Computed values

monoclinic Pb6S2SeTe3(0 1 0) (C2/m, monoclinic), t_film = 13.2 Å by r2SCAN => surface energy 0.30 J/m²
wurtz-stannite CdAg2SiS4 by HSE06 => calculated widest gap near the Fermi level 2.206 eV, calculated gap between filled and empty levels 2.206 eV; vs expt.: band gap 2.56 eV (powder, diffuse reflectance)
tetragonal PbCaBa(1 0 1) (P4/nmm, tetragonal), t_film = 8.9 Å by HSE06 => ionization energy 3.70 eV
tetragonal ordered SrTa0.5Nb0.5NO2 (I4, tetragonal) by MS-B86bl => formation energy -2.21 eV per atom